* InHg2AgTe4 (No. 121): HSE06 theoretical direct band gap 0.48 eV
* MgLiN (No. 216): HSE06 theoretical direct band gap 3.65 eV [experiment: MgLiN (alloy, Fm-3m): band gap 3.2 eV (photoacoustic spectroscopy)]
* BiTeCl (No. 186): HSE06+D3 theoretical direct band gap 1.72 eV, theoretical E_g^SOC 0.67 eV, density 6.60 g/cm^3, energy above the lowest-energy combination of other phases -2 meV per atom [experiment: band gap 0.7 eV (polar hexagonal layered, optical spectroscopy), band gap 0.77 eV (an absorption edge that doping may raise slightly, at 5 K, by infrared transmission, on thin flakes)]
* LaPbO2Cl (No. 11): r2SCANh theoretical direct band gap 4.40 eV, density 6.07 g/cm^3, energy above the lowest-energy combination of other phases 26 meV per atom
* ordered Cs0.5Na2.5As (No. 156): HSE06 theoretical direct band gap 0.38 eV
* Sr2C7O3Cl2 (No. 38): HSE06 theoretical direct band gap 0.11 eV
* AsHBr2 (No. 4): HSE06 theoretical direct band gap 3.72 eV
* Sr2NbO3N (Aem2): r2SCANh theoretical direct band gap 2.33 eV, density 5.30 g/cm^3, energy above the lowest-energy combination of other phases -20 meV per atom